* NbTiSe4 (space group Pmn21): MACE-MPA-0 (machine-learned potential) VRH shear modulus G 42.33 GPa, VRH-averaged elastic modulus E 99.44 GPa, isotropic Poisson ratio (VRH) 0.174, longitudinal sound velocity vl (polycrystalline) 4.329 km s⁻¹, polycrystalline transverse sound velocity 2.719 km s⁻¹, elastic Debye temperature θD 317.7 K
* rhombohedral Sc₃BiO₆ (space group R3), +1% uniaxial strain along [0001]: GGA-PBEsol a-axis lattice constant 5.486 Å, length of lattice vector c 14.50 Å, density 5.800 g/cc, average distance from each atom to its closest neighbor 2.092 Å, shortest Sc nearest-neighbour distance 2.038 Å, longest center-to-vertex distance in the Sc coordination polyhedron 2.203 Å
* 2H-AlN, +1.6% biaxial strain in the (10-10) plane, other dimensions held: CHGNet 0.3.0+D3(BJ) (machine-learned potential) strain energy 6.923 meV/atom, average in-plane stress (tensile positive) 6.891 GPa
* rhombohedral InGaPAs (space group R3m), -1% biaxial strain in the (0001) plane: GGA-PBE lowest optical phonon frequency at Γ (imaginary shown as negative) 55.61 1/cm
* GdCu5 (space group P6/mmm), +1% uniaxial strain along [11-20]: SevenNet-0 (machine-learned potential) strain energy 0.418 meV/atom, axial stress under uniaxial loading (tensile positive) 0.883 GPa
* rhombohedral LaGaO₃ (space group R3̄c), +0.75% biaxial strain in the (0001) plane: GGA-PBEsol a-axis lattice constant 5.568 Å, length of lattice vector c 13.21 Å, density 7.211 g/cc, average distance from each atom to its closest neighbor 2.069 Å, shortest Ga nearest-neighbour distance 1.985 Å, longest center-to-vertex distance in the Ga coordination polyhedron 1.985 Å; vs observed: unstrained LaGaO3 (high-temperature, LaAlO3 type, R-3c): a = 5.579, c = 13.54 Å (high-temperature phase, hexagonal axes); unstrained LaGaO3 (perovskite, Pnma): density = 7.208 g/cm³ (from unit-cell volume)
* antifluorite Na2Se (space group Fm-3m), -1% biaxial strain in the (110) plane: DFT-LDA strain energy 0.976 meV/atom, average in-plane stress (tensile positive) -0.589 GPa
* hexagonal LaOs₃Sn₂ (space group P6/mmm): PBE+rVV10L density of states N(E) averaged over approximately EF ± 0.2 eV 1.180 states/eV per atom
* AgCuGeSe3 (space group Cm): revTPSS (remark: doubtful: it includes the strain energy of another functional's geometry) formation enthalpy -0.1 eV atom⁻¹
* La2TiScO6 (space group P4/mmm): SevenNet-0 (machine-learned potential) volume 13 A^3/atom
* orthorhombic Na₃Sb (space group Pmm2), +1.6% uniaxial strain along [010]: r2SCAN meta-GGA volume 29 A^3/atom; vs observed: unstrained Na3Sb (P63/mmc): volume = 29.48 Å³/atom (diffraction)
* orthorhombic MgZn₃O₄ (space group Pmm2), +0.75% biaxial strain in the (001) plane: MACE-MPA-0+D3(BJ) (machine-learned potential) volume 12 A^3/atom
* rhombohedral Ga₇P₄As₃ (space group R3m): GFN1-xTB (tight binding) compression modulus 63 GPa
* rhombohedral Li₂ClI (space group R3̄m), -1.2% biaxial strain in the (10-10) plane: DFT-LDA computed band-gap energy 3.1 eV
* wurtzite GaAs: GGA-PBE volume 24 A^3/atom; vs observed: GaAs (F-43m): volume = 22.59 Å³/atom (diffraction)
* orthorhombic Ni₃GeSi₂ (space group Pmm2), +1% biaxial strain in the (001) plane: GGA-PBE longest center-to-vertex distance in the Ni coordination polyhedron 2.742 Å, relative change in the (001) interplanar spacing -0.519 %
* tetragonal K₂TaSbO₆ (space group P4/mmm): PET-OMat-S (machine-learned potential) volume 13 A^3/atom
* B4 MgO, -1.5% biaxial strain in the (11-20) plane: MACE-MPA-0 (machine-learned potential) lowest optical phonon frequency at Γ (imaginary shown as negative) 180.4 1/cm
* MoB4 (space group Immm): GGA-PBE density of states N(E) averaged over approximately EF ± 0.2 eV 0.084 states/eV per atom
* lisitsynite (KBSi₂O₆), +1.5% uniaxial strain along [001]: GGA-PBEsol strain energy 1.140 meV/atom, axial stress under uniaxial loading (tensile positive) 2.069 GPa
* monoclinic SnMgGe₂N₄ (space group Cm): GGA-PBE effective mass of electrons 0.57 mₑ
* trigonal Ti₂Si₃C₅ (space group P3m1), at 2 GPa: r2SCAN meta-GGA computed minimum direct band gap 1.481 eV
* cubic NaS (space group Pm3̄m): PET-OMat-S (machine-learned potential) volume 20 A^3/atom; vs observed: NaS (R-3m): volume = 26.23 Å³/atom (diffraction)
* trigonal MnTiPSb (space group P3m1), at 2 GPa: GGA-PBEsol a-axis lattice constant 3.447 Å, length of lattice vector c 6.343 Å, density 6.503 g/cc, average distance from each atom to its closest neighbor 2.438 Å, mean distance between the titanium site and the 3 closest atoms 2.472 Å